Calculated properties

O4 Pb1 Tl2 V1 [P21/m, No. 11] was studied in r²SCAN+U, where its bulk modulus K equals 28 GPa.
Within DFT (r2SCAN), ThCr2Si2-type BaPd2As2(1 0 2) surface [I4/mmm, No. 139] is found to have an E_surf of 0.61 J/m2.
Within DFT (r2SCAN), triclinic ruthenium tetraphosphide is found to have a D_calc of 4.79 g cm⁻³, an energy above the lowest-energy combination of other phases of -45 meV per atom and a cohesive energy (E_coh) of 4.50 eV atom⁻¹. In the lab, it shows a density of 4.84 g/cm³ (h (triclinic), 298 K, X-ray density).
Within r²SCAN+U, Cu4 O4 Pb1 Sr1 [P-1, No. 2] (temperature: 300) is found to have a largest eigenvalue of κ_lat (r2SCAN+U, phonon BTE, T = 300 K) of 0.96 W/m·K, an average κL at 300 K without isotope scattering (r2SCAN+U, phonon BTE) of 0.85 W/m·K, a 4-phonon to total scattering rate ratio τ_4ph⁻¹/τ_tot⁻¹ for heat-carrying modes (phonon BTE, r2SCAN+U, 300 K) of 19.3 %, a thermal-conductivity-weighted median phonon mean free path Λ50 at 300 K (Boltzmann transport, r2SCAN with Hubbard U) of 4.5 nm, a κL along a at 300 K (BTE, r2SCAN+U) of 0.82 W/m·K and a b-axis lattice thermal conductivity κl at T = 300 K from Boltzmann transport theory at the r²SCAN+U level of 0.84 W/m·K.
Within DFT (r2SCAN), tetragonal scheelite bismuth vanadate (temperature: 300) is found to have a highest principal lattice thermal conductivity (LTC) at 300 K from an r2SCAN phonon BTE calculation of 1.73 W/m·K, a directionally averaged lattice thermal conductivity κl at 300 K for a monoisotopic composition (Peierls–Boltzmann equation, r2SCAN) of 1.60 W/m·K, a four-phonon scattering fraction for heat-carrying modes at 300 K from the Boltzmann transport equation with r2SCAN of 20.7 %, a κ-weighted median phonon MFP (r2SCAN, BTE, 300 K) of 0.9 nm, a κ_lat along the a axis at 300 K from the phonon Boltzmann equation in r2SCAN of 1.73 W/m·K and a κ_lat,b (300 K, BTE, r2SCAN) of 1.73 W/m·K. Experiment gives BiVO4 (C2/c) a thermal conductivity of 1.74 W/(m K) (polycrystal, 96% dense, 295 K, laser flash diffusivity with DSC heat capacity).
Within DFT (r2SCAN), Ge3 Sc1(2 2 1) surface [Pm-3m, No. 221] is found to have a work function of 4.24 eV.
Within DFT (r2SCAN), Co1 Ga1 V6 [P4/mmm, No. 123] (remark: the magnetic order is undecided) is found to have a largest local moment of 1.39 μB, a saturation magnetic polarisation Js of 0.11 T, a magnitude of the spin polarisation of the Fermi-level density of states of 2 % and an energy of the lowest non-ferromagnetic order relative to the ferromagnetic state of -9 meV per magnetic atom.
Within hybrid DFT (HSE06), Be1 Ga2 O4 [I-42d, No. 122] (temperature: 300) is found to have a highest principal lattice thermal conductivity at 300 K from the Peierls–Boltzmann equation with the HSE06 hybrid functional of 27.20 W/m·K, a directionally averaged lattice thermal conductivity κL of the isotopically pure crystal at 300 K from the HSE06 phonon BTE of 26.60 W/m·K, a four-phonon scattering rate normalized to the total rate for heat-carrying phonons at 300 K (BTE at the HSE06 level) of 2.9 %, a phonon MFP at 50% of cumulative κL at 300 K from the HSE06 Boltzmann transport equation of 100.0 nm, an a-axis lattice thermal conductivity at 300 K (BTE, HSE06) of 25.54 W/m·K and a b-axis lattice thermal conductivity at 300 K (HSE06, phonon BTE) of 25.54 W/m·K.
Within hybrid DFT (HSE06), Cu2SiTe3 [Cc] is found to have a calculated band gap of 1.02 eV.
Hf1 O4 Sr2 [Pbca, No. 61] was studied in DFT (r2SCAN), where its static dielectric constant κ equals 25.2.
Within HSE06, of the electrons alone, at long wavelengths, calcium metaborate-I is found to have a refractive index anisotropy (Δn) of 0.128 and a refraction index of 1.616.
Within DFT (r2SCAN), N2 Sc1 Ti1 [P63/mmc, No. 194] is found to have a D_calc of 4.84 g cm⁻³, an energy above the lowest-energy combination of other phases of 97 meV per atom, a cohesive energy (E_coh) of 6.54 eV atom⁻¹ and an electronic DOS g(EF) of 0.28 per eV per atom.
Fe1 Na1 S2 [I-42d, No. 122] was studied in hybrid DFT (HSE06), where its calculated smallest direct gap equals 2.77 eV.
wurtzite GeC [P63mc] was studied in hybrid DFT (HSE06), where its calculated band gap equals 3.24 eV.
Within r²SCAN+rVV10, Be1 Li1 N1 [P4/nmm, No. 129] is found to have a bulk modulus K of 135 GPa.
Ni1 O5 Pd4 [P42/m, No. 84] (temperature: 300) was studied in r²SCAN+U (remark: without scattering by spins), where its largest eigenvalue of κ_lat (r2SCAN+U, phonon BTE, T = 300 K) equals 50.19 W/m·K, its average κL at 300 K without isotope scattering (r2SCAN+U, phonon BTE) equals 48.24 W/m·K, its κL along a at 300 K (BTE, r2SCAN+U) equals 41.27 W/m·K, its b-axis lattice thermal conductivity κl at T = 300 K from Boltzmann transport theory at the r²SCAN+U level equals 41.27 W/m·K and its lattice thermal conductivity along the c axis at 300 K (BTE, r2SCAN+U) equals 50.19 W/m·K.